SrAg6As2 in P4/mmm, at 12 GPa / OFR2 / atomic volume: 17 Å³/atom
Mo3PtS7Te in Pm, -1.2% uniaxial strain along [100] / GFN1-xTB (tight binding) (remark: doubtful: it relaxed to a cell whose proportions differ from the given one's by over 8%) / atomic volume: 19 Å³/atom
CdHg2S3 in Cc, No. 9 / r²SCAN / atomic volume: 26 Å³/atom
BeHg3S4 in P-43m, No. 215 / TPSS / atomic volume: 23 Å³/atom
Nb3CrC2N2 in P3m1, No. 156 / r²SCAN / atomic volume: 11 Å³/atom
SnTi3C2Se2 in P3m1, No. 156 / GGA-PBEsol / atomic volume: 15 Å³/atom
Mo2VReS8 in Imm2, +1.2% biaxial strain in the (010) plane / PET-OMat-S+D3(BJ) (machine-learned potential) / atomic volume: 17 Å³/atom
CoPt3Ni4 in Imm2, No. 44 / PET-OMat-S (machine-learned potential) / atomic volume: 13 Å³/atom
CoPd6Al in P4/mmm, No. 123 / EAM (force field) (remark: not the ground state) / atomic volume: 15 Å³/atom
Sr3Zr2Se7 in I4/mmm / r²SCAN / atomic volume: 29 Å³/atom
Hf2VS6 in R-3, No. 148 / rev-vdW-DF2 / atomic volume: 20 Å³/atom
Zr5Ni3 in P4/mmm, No. 123 / SevenNet-0 (machine-learned potential) / atomic volume: 18 Å³/atom
ordered MgSi0.25Ge0.75P0.5As1.5 in P1, No. 1, -1.5% uniaxial deformation along [001] / PET-OMat-S (machine-learned potential) / atomic volume: 24 Å³/atom
LaIrPtSi2 in P4/nmm, No. 129 / r2SCAN+rVV10 / atomic volume: 18 Å³/atom
perovskite LaNiO3 in R-3c, No. 167, +2.4% uniaxial deformation along [1-100] / GGA-PBEsol / atomic volume: 11 Å³/atom; vs experiment: unstrained LaNiO3 (R-3c): volume 11.25 Å³/atom (diffraction)
TlSbTe2 in R-3m, No. 166 / GGA-PBEsol / atomic volume: 32 Å³/atom; vs experiment: volume 32.93 Å³/atom (diffraction)
BaSr2RuSb2O6 in P3m1, No. 156, (0001) plane strained biaxially by +2% / GGA-PBEsol / atomic volume: 16 Å³/atom
Ta7W in Cmmm, No. 65, -1% uniaxial deformation along [100] / r²SCAN / atomic volume: 18 Å³/atom
Ta2Se3 in P21/m, +1.5% uniaxial strain along [100] / r²SCAN / atomic volume: 21 Å³/atom
Bi4Sb3Se in Pm, No. 6 / GGA-PBEsol / atomic volume: 30 Å³/atom
CaCuP in Amm2 / r²SCAN / atomic volume: 19 Å³/atom
Ba3Be3As2PH3 in R3, No. 146, (10-10) plane strained biaxially by +1.6% / r²SCAN / atomic volume: 19 Å³/atom
AlB2-type MoB2, -0.5% uniaxial deformation along [1-100] / r²SCAN / atomic volume: 9 Å³/atom; vs experiment: unstrained MoB2 (P6/mmm): volume 8.27 Å³/atom (diffraction)
Pt3Ni4 in Immm, No. 71, AFM, alternating (110) planes / r²SCAN / atomic volume: 13 Å³/atom